Computed values

Formula  Symmetry  System  measured  Theory  Remark  Result
tetragonal ordered Sc0.5In0.5N  P4/nmm  -  -  MS-PBEl  -  formation energy -0.74 eV/atom
hcp Ru  -  -  -  TPSS  -  DOS near E_F (about ±0.2 eV) 0.804 states/eV per atom; ⟨v_F⟩ 6.511 10⁵ m/s
rhombohedral RaSSrTe  R3m  uniaxial [0001] strain of +1%  -  GGA-PBEsol  without LO-TO splitting  highest-frequency Γ mode without LO–TO splitting 176 cm⁻¹
SrAu2In5  C2/m  -  -  r2SCAN meta-GGA  -  DOS near E_F (about ±0.2 eV) 0.329 states/eV per atom; shear modulus (VRH average) 20.82 GPa; VRH Young's modulus 55.67 GPa; Hill-averaged Poisson ratio 0.337; isotropic aggregate V_P 3.098 km/s; polycrystalline shear wave velocity 1.537 km/s
cubic MgScZn2  Fm-3m  -  -  r2SCAN-L  -  formation energy -0.31 eV/atom
cubic GaGePt  F-43m  -  -  OFR2  -  formation energy -0.47 eV/atom
monoclinic In2N6Sc3Y  P2/m  -  -  GGA-PBEsol  doubtful  static dielectric constant 51.1
hexagonal CTi2Zr  P63/mmc  -  -  OFR2  -  volume 15.4 Å3/atom
rhombohedral AuCuF6  R-3  -  -  HSE06 hybrid DFT  -  theoretical minimum direct band gap 0.736 eV
orthorhombic Cu2S3Si  Imm2  -  Cu2S3Si (tetragonal): density 3.63 g/cm³ (300 K, low-temperature allotrope)  HSE06 hybrid DFT  -  lattice parameter a 3.623 Å; lattice constant b 11.00 Å; lattice parameter c 5.364 Å; density 3.906 g/cm³; ⟨d_NN⟩ 2.184 Å; shortest Si nearest-neighbour distance 2.085 Å
tetragonal Sc2Zn2Zr  I4/mmm  -  -  SevenNet-l3i5 (machine-learned potential)  -  bulk modulus 68 GPa
tetragonal LaOTe  I4/mmm  -  -  HSE06 hybrid DFT  -  theoretical minimum direct band gap 1.218 eV
rhombohedral ordered Mg0.5Cd0.5O  R3m  under 8 GPa  -  DFT-LDA  doubtful  static dielectric constant 7.8
tetragonal AlCTiY2  P4/mmm  -  -  GGA-PBEsol  doubtful: the cell and its end members may not have kept one structure  Y3AlC–Ti3AlC mixing energy (Pm-3m endmembers as reference) 92.47 meV/atom
Ga5P3Sb2  R3m  -  -  GGA-PBEsol  -  volume 23.3 Å3/atom
monoclinic Te2Ti  Cm  -  Te2Ti (P-3m1): volume 26.76 Å³/atom (diffraction)  r2SCAN+D3(BJ)  -  volume 27.6 Å3/atom
cubic Ba2IrO6Zn  Fm-3m  -  -  GGA-PBEsol  not the ground state; without LO-TO splitting  highest-frequency Γ mode without LO–TO splitting 729 cm⁻¹
L10 PtV  -  +1.5% isotropic strain within the (100) plane  -  MEAM (force field)  -  E_strained − E_unstrained 11.72 meV/atom; avg. in-plane stress (+ = tension) 7.849 GPa
hexagonal InPtSc  P-62m  -  -  GGA-PBEsol  -  theoretical band gap 0.00 eV
hexagonal CaNiZn4  P-6m2  lattice fixed to that of CaNiCu4  -  GGA-PBEsol  -  c-axis resistivity–mean free path product 7.879 10⁻¹⁶ Ω m²
rhombohedral AuCd2Ni  R3m  -  -  GGA-PBEsol  -  second-order elastic constant C13 83.39 GPa; second-order elastic constant C33 141.4 GPa; second-order elastic constant C44 20.97 GPa; Hill-averaged Poisson ratio 0.409; isotropic aggregate V_P 3.339 km/s; polycrystalline shear wave velocity 1.311 km/s
tetragonal AsLa2O2SbZn2  P4mm  -  -  GAM  -  formation energy -1.49 eV/atom
tetragonal AgAlGa2Pr  I-4m2  -  -  PBEsol+SOC  -  DOS near E_F (about ±0.2 eV) 1.702 states/eV per atom; maximum atom-resolved spin moment 1.962 μ_B; maximum absolute local orbital moment 1.525 μ_B
monoclinic GeMg2O6Sn  C2/m  -  -  rigid-ion Morse (force field)  -  volume 10.2 Å3/atom